Simulation summary

Crystal & Symmetry & Case & Method & Atomic volume [Å^3/atom] & observed \\
\hline
LaRhSi2 & Cmcm & - & PET-OMat-S (machine-learned potential) & 19.4 & - \\
A15 Nb3Sn & Pm-3n & - & r²SCAN & 18.7 & volume = 18.33 Å³/atom (diffraction) \\
Gd2NiZn3 & Pmm2 & -0.75% uniaxial strain along [010] & GGA-PBEsol & 18.9 & - \\
Hg2Pb3SnS6 & P3m1 & - & vdW-DF2 & 27.2 & - \\
La3RuSn & Pm-3m & - & vdW-DF-cx & 31.5 & - \\
Ga3Al3N4As2 & P3m1 & - & r²SCAN & 14.1 & - \\
CO2 & P42/mnm & at 2 GPa & HSE06+D3 & 12.9 & CO2 (Pa-3) at ambient pressure: volume = 14.82 Å³/atom (150 K, diffraction) \\
Sn2BiNbO6 & R3 & - & r2SCAN+rVV10 & 17.5 & - \\
C4H9As7 & P2_1/m & - & HSE06+D3(BJ) & 14.5 & - \\
In7Pb5 & Pmm2 & - & PET-MAD-S 1.6 (machine-learned potential) & 28.4 & - \\
Co2Al2Cu & R3m & - & MACE-MPA-0 (machine-learned potential) & 12.2 & - \\
CS2 & Cmce & at 1 GPa & HSE06+D3 & 25.0 & - \\